DFT results

barium aluminum tantalate (P4/mmm)
functional: PBE
mean atomic volume: 13 Å³ per atom

TiMoSi2 (Pmn2_1)
functional: PBEsol
mean atomic volume: 14 Å³ per atom

gallium-II (I-43d)
functional: PET-OMat-S (machine-learned potential)
mean atomic volume: 19 Å³ per atom
experiment: Ga (Cmcm): volume 18.68 Å³/atom (257 K, diffraction)

BaCrSb2 (I4/mmm), uniaxial strain ∥ [001]: -0.75%
functional: PBE
mean atomic volume: 30 Å³ per atom

Ba2ZrTiO6 (P4/mmm), (110)-plane biaxial strain: -2%
functional: rigid-ion Morse (force field)
mean atomic volume: 13 Å³ per atom

Sn4Hf3GeN8 (Pm), +1% biaxial strain in the (100) plane
functional: PET-OMat-S (machine-learned potential)
mean atomic volume: 17 Å³ per atom

rhodochrosite (MnCO3) (R-3c)
functional: r²SCAN
remark: not the ground state
mean atomic volume: 10 Å³ per atom
experiment: volume 10.28 Å³/atom (diffraction)

HfTi7Si8 (Pm), -1.6% uniaxial strain along [100]
functional: PBE
mean atomic volume: 15 Å³ per atom

ordered Mg0.5Zn0.5O (P3m1), (0001)-plane biaxial strain: +1.5%
functional: LDA+U
mean atomic volume: 12 Å³ per atom

Nb2TiVO8 (Pmmm)
functional: PET-OMat-S (machine-learned potential)
mean atomic volume: 12 Å³ per atom

Co3Ni2Si10 (I4/mmm)
functional: r²SCAN
mean atomic volume: 13 Å³ per atom

rock-salt CdTe (Fm-3m)
functional: optB88-vdW
mean atomic volume: 29 Å³ per atom
experiment: CdTe (F-43m): volume 34.01 Å³/atom (diffraction)

Ga6Se7 (P2_1/m)
functional: PBEsol
mean atomic volume: 21 Å³ per atom

zirconium diselenide (P2_1/c)
functional: PET-OMAD-S (machine-learned potential)
mean atomic volume: 22 Å³ per atom

Co2Ni2SiGe (P3m1)
functional: PBEsol
mean atomic volume: 11 Å³ per atom

Ta2NbN3 (P-6)
functional: r²SCAN
mean atomic volume: 11 Å³ per atom

Ge5C7 (Cm), (010)-plane biaxial strain: -0.75%
functional: r²SCAN
mean atomic volume: 12 Å³ per atom

Ga5PAs4 (R3m), +1.5% biaxial strain in the (0001) plane
functional: PBEsol
mean atomic volume: 23 Å³ per atom

VMo2N3 (P-6m2)
functional: PBE
mean atomic volume: 10 Å³ per atom

MgP2H8 (P-3m1)
functional: rev-vdW-DF2
mean atomic volume: 10 Å³ per atom

Sr2HfZrO6 (Fm-3m)
functional: PBE
mean atomic volume: 14 Å³ per atom

Ba2ZrTiS6 (P-3m1), (11-20)-plane biaxial strain: -3.6%
functional: PBEsol
mean atomic volume: 22 Å³ per atom

NaInS2 (R-3m), (0001)-plane biaxial strain: +2.4%
functional: PBE
mean atomic volume: 22 Å³ per atom
experiment: unstrained NaInS2 (R-3m): volume 20.76 Å³/atom (diffraction)

alpha-V2O5 (Pmmn)
functional: PET-OMAD-S+D3(BJ) (machine-learned potential)
mean atomic volume: 12 Å³ per atom
experiment: volume 12.91 Å³/atom (diffraction)